potassium copper thorium sulfide (K₃Cu₃Th₂S₇) in Cmcm by MS2 -> lattice constant a 4.023 Å, lattice constant b 14.263 Å, lattice constant c 24.411 Å
LaIr₂ intermetallic in Fd-3m by r²SCAN, corrected for spin-orbit coupling -> energy of formation -0.78 eV per atom
EuB6 in Pm-3m by r²SCANh -> net moment 1.00 μB per atom [measured: saturation moment per atom 1 μB (cubic hexaboride)]
defect stannite In₂HgTe₄ by r²SCAN+D3 (remark: of the electrons alone, at long wavelengths) -> refractive index 3.13, birefringence 0.0281